crystal	space group	system	observed	theory	remark	result
CuC2N2O2	P-1	-	-	rVV10	not the ground state	net moment 0.14 μB per atom
Ru₂AlSn	P4/mmm	-	-	HSE06	-	density of states within about 0.4 eV of the Fermi level 0.239 states/eV per atom
GeClBr	Pmn2₁	-	-	r²SCAN+rVV10	-	calculated band gap 2.33 eV
Au3In4	R-3m	-	-	MACE-MPA-0 (machine-learned potential)	-	volume 23.7 Å³ per atom
BaPbSnO₄	Cmcm	-	-	r²SCAN	-	volume 15.8 Å³ per atom
V₂MoFe	Fm3̄m	-	-	r²SCAN	without LO-TO splitting	top optical phonon 274 cm⁻¹
Mg₂Zn₅Te₇	R3m	-	-	PET-OMat-S (machine-learned potential)	-	elastic constant C44 13.55 GPa; Poisson's ratio (Hill average) 0.314; longitudinal speed of sound in a polycrystal 3.576 km/s; transverse speed of sound in a polycrystal 1.861 km/s; elastic Debye temperature 197.4 K
MgNb₂O₆	C2/m	with the lattice vectors of MgV₂O₆	unstrained MgNb2O6 (Pbcn): optical gap 4.2 eV (single crystal, 15 K, optical absorption edge)	HSE06	-	calculated smallest direct gap 5.756 eV
InAlB₂P₄	Pm	-	-	r²SCAN	-	density 3.482 g/cm³; mean distance to the nearest neighbour 2.104 Å; lattice constant a 6.226 Å; lattice constant b 3.596 Å; lattice constant c 6.458 Å; β of the conventional cell 108.7 °
Y₃Mg	Pm3̄m	-	-	OFR2	-	calculated band gap 0.00 eV
MoNiGe	Pnma	-	-	MS-B86bl	doubtful: it includes the strain energy of another functional's geometry	energy of formation -0.25 eV per atom
ScCl₃	R3̄	-	-	G0W0+BSE	-	binding energy of the lowest direct exciton 1.370 eV; energy of the lowest bright exciton 6.000 eV; refractive index at 589 nm with excitons 1.857
ordered Mg₀.₈Cd₀.₂S	I4̄m2	-	-	r²SCAN	-	calculated band gap 3.26 eV
PdSeO3	P21/m	-0.8% biaxial strain in the (001) plane	-	r²SCAN0	-	calculated smallest direct gap 4.205 eV
Fe₂P₂O₇	C2/m	-	-	rev-vdW-DF2	-	net moment 0.73 μB per atom
GaAlBP₃	Imm2	-	-	LDA	-	volume 16.8 Å³ per atom
YGaCO	R3̄m	-	-	HSE06	-	calculated smallest direct gap 2.585 eV
SrMgPdGe₂	I4̄m2	-	-	BLYP	-	density of states within about 0.2 eV of the Fermi level 0.377 states/eV per atom
SrNiCuZn	R3m	-	-	LDA	-	density of states within about 0.2 eV of the Fermi level 0.497 states/eV per atom; mean Fermi velocity 5.045 10⁵ m/s
Ba4PoTe3	Pm-3m	-	-	r²SCAN	-	mean electronic relative permittivity 5.469; long-wavelength refractive index (mean over directions) 2.339; birefringence (extraordinary less ordinary index) 0.000
ZnCN₂	I4̄2d	P = 6 GPa	-	r²SCAN	-	calculated smallest direct gap 4.184 eV
MoIr₂Ga	P4/mmm	-	-	r²SCAN	-	volume 14.3 Å³ per atom
Mg2LiNi	P4/mmm	-	-	rMS-RPBEl	doubtful	mean Fermi velocity 4.892 10⁵ m/s
GeTaSi₂C₃Sn	Cm	-	-	r²SCAN+SOC	-	energy of formation 0.34 eV per atom